{"compound": "monoclinic CaPb2S2SeSrTe", "space_group": "Pm", "method": "LDA", "volume [Å³/atom]": 27.4}
{"compound": "tetragonal CsIO4", "space_group": "I41/amd", "method": "SG4", "volume [Å³/atom]": 23.0, "experiment": "CsIO4 (Pnma): volume = 21.20 Å³/atom (diffraction)"}
{"compound": "tetragonal AuRuSi2Sr2", "space_group": "P-4m2", "method": "PET-MAD-S 1.6 (machine-learned potential)", "remark": "doubtful: it relaxed to a cell whose proportions differ from the given one's by over 8%", "shear modulus (Hill average) [GPa]": 24.97, "Young's modulus (Hill average) [GPa]": 59.56, "elastic constant C11 [GPa]": 113.8, "elastic constant C12 [GPa]": 26.07, "elastic constant C13 [GPa]": 29.45, "elastic constant C33 [GPa]": 20.57}
{"compound": "monoclinic Al2As3In6P5", "space_group": "Cm", "method": "r2SCAN+SOC", "hole mass (harmonic mean over directions) [m_e]": 0.186}
{"compound": "rhombohedral HfPSiZr", "space_group": "R3m", "system": "using the HfZrAsP cell parameters", "method": "r2SCAN", "remark": "doubtful", "resistivity at 300 K [μΩ cm]": 131.9}
{"compound": "monoclinic Mo3S3Se2Te", "space_group": "Cm", "system": "biaxially strained by +0.75% in the (001) plane", "method": "r2SCAN+D3(BJ)", "energy relative to the unstrained cell [meV/atom]": 1.622, "mean in-plane stress, positive in tension [GPa]": 1.704}
{"compound": "orthorhombic BiCaClO2", "space_group": "Cmcm", "system": "using the PbBiO2Cl cell parameters", "method": "r2SCAN", "calculated band gap [eV]": 3.96}
{"compound": "orthorhombic Al4CO4", "space_group": "Cmc21", "system": "uniaxial [010] strain of +2%", "method": "r2SCAN", "remark": "without LO-TO splitting", "highest zone-center phonon [cm-1]": 911}